First-principles data

According to r²SCAN+D3(BJ), Ag₄SeSi₂Te₅ (space group Cm) has a computed band gap of 0.00 eV.
According to DFT-HSE06, Ba2Sr2Au4As3P (space group C2) has a computed band gap of 0.00 eV.
According to DFT-HSE06, a (100) slab of Al₂GeMgO₆ (space group C2/c) (7.9 Å thin film) has a computed band gap of 4.90 eV.
When bulk RuAl2 (Fddd) is measured, the band gap is 0.3 eV (polycrystal, 95% dense, Arrhenius fit of resistivity above 500 K). At the DFT-PBEsol level, a (101) slab of Ru-Al compound RuAl₂ (space group I4/mmm) (14.6 Å thin film) shows a computed band gap of 0.00 eV.
At the HSE12s level, a (110) slab of Cl₆Cs₂Se (space group Fm3̄m) (10.9 Å thin film) shows a computed band gap of 3.56 eV.
At the HSE06+D3(BJ) level, a free-standing 2D crystal of PtS₄Se₂Ta₂ (space group C2/m) (N = 2 layers) shows a computed band gap of 0.00 eV.
At the WC level, a (110) slab of Rh-Pt compound RhPt (space group I4₁/amd) (9.5 Å thin film) shows a computed band gap of 0.00 eV.
At the DFT-PBEsol level, a (101̄0) slab of Mg-In compound MgIn₂ (space group P6̄2m) (4.8 Å thin film) shows a computed band gap of 0.00 eV.